Calculated properties

Compound & Space group & Case & Theory & Remark & Result & measured \\
\hline
HfZrSe2Te2 & P2/m & sheet, 4 layers & PBE+D3(BJ) & - & cleavage energy 0.50 J/m² & - \\
marcasite-type CrSb$_{2}$(010) slab & - & t$_{film}$ = 13.8 Å & SevenNet-0 (machine-learned potential) & not the ground state & surface energy 0.63 J/m² & - \\
HfTiCl$_{8}$ & P2 & selenium-on-chlorine substitution (site 4 of 4), substitution level 1/24 & PBE+D3(BJ) & - & substitution energy 2.59 eV & - \\
Sr3CrN3 & P63/m & In substituting for Cr, 1 in 4 & PW91 & doubtful: it includes the strain energy of another functional's geometry & substitution energy 2.84 eV & - \\
Sn$_{2}$GeBi$_{3}$Sb$_{3}$Se$_{12}$ & - & sheet & PBEsol & - & work function 5.52 eV & - \\
GaTeCl & Pnnm & sheet, 2 layers & PBE+D3 & - & hole mass (harmonic mean over directions) 0.320 m_e & - \\
6R-TaS$_{2}$ & R3m & sheet, 1-layer slab & r2SCAN+D3(BJ)-ATM+SOC & - & density of states within about 0.2 eV of the Fermi level 0.673 states/eV per atom & - \\
Li$_{3}$GdAg$_{4}$ & Im$\bar{3}$m & - & WC & - & net moment 0.90 μB per atom & - \\
Ag$_{2}$AlGaTe$_{4}$ & I$\bar{4}$ & - & PET-OMAD-S (machine-learned potential) & - & energy of formation -0.25 eV per atom & - \\
W$_{6}$MoN$_{7}$ & Cm & - & r2SCAN & - & density of states within about 0.4 eV of the Fermi level 0.506 states/eV per atom & - \\
SrMgAlTaO6 & F-43m & - & PBEsol & - & calculated band gap 1.79 eV & - \\
A-type Lu$_{2}$O$_{3}$(0001) slab & - & t$_{film}$ = 5.7 Å & rSCAN & - & ionization potential 6.79 eV & - \\
GaAl3PAs3 & Cm & (010) surface, 4.0 Å film & r2SCAN & - & ionization potential 5.90 eV & - \\
HfSiO4 & I41/amd & (110) surface, 7.0 Å film & LDA & - & electron affinity 3.75 eV & - \\
Heusler LuAu$_{2}$In & - & palladium-on-gold substitution, substitution level 1/16 & PET-OMat-S (machine-learned potential) & - & substitution energy -0.42 eV & - \\
monoclinic ZnWO$_{4}$(001) slab & - & t$_{film}$ = 5.0 Å & MACE-MPA-0 (machine-learned potential) & - & surface energy 0.72 J/m² & - \\
NiB(001) slab & Cmcm & t$_{film}$ = 7.4 Å & PBEsol & - & work function 5.27 eV & - \\
SnGe$_{2}$Si$_{7}$C$_{2}$ & Cm & - & GFN1-xTB (tight binding) & - & density of states within about 0.4 eV of the Fermi level 0.172 states/eV per atom; highest zone-centre vibration of the computed cell 578.0 cm⁻¹ & - \\
Fe$_{4}$Ni(010) slab & Fmmm & t$_{film}$ = 8.0 Å & PBE & - & work function 4.76 eV & - \\
TiO$_{2}$-II & - & - & HSE03 & - & calculated band gap 3.76 eV & TiO2 (Pbcn): band gap = 3.18 eV (powder, nanostructure, valence-loss EELS and UV-VIS diffuse reflectance) \\
ScGaAl2N4 & Pmm2 & - & PBEsol & - & shear modulus (Hill average) 171.1 GPa; Young's modulus (Hill average) 412.8 GPa & - \\
TaWCN & Pmm2 & neutral tantalum vacancy, 32-atom supercell & rSCAN & - & density of states within about 0.4 eV of the Fermi level 0.187 states/eV per atom & - \\
Pb$_{2}$SSe(110) slab & P2/m & t$_{film}$ = 3.7 Å & PBEsol & - & electron affinity 3.77 eV & - \\
YScB2O6 & R-3 & neutral Y vacancy, 40-atom cell & r2SCAN+rVV10 & - & net spin moment of the cell 3 μB; largest spin moment on one atom 0.303 μB & - \\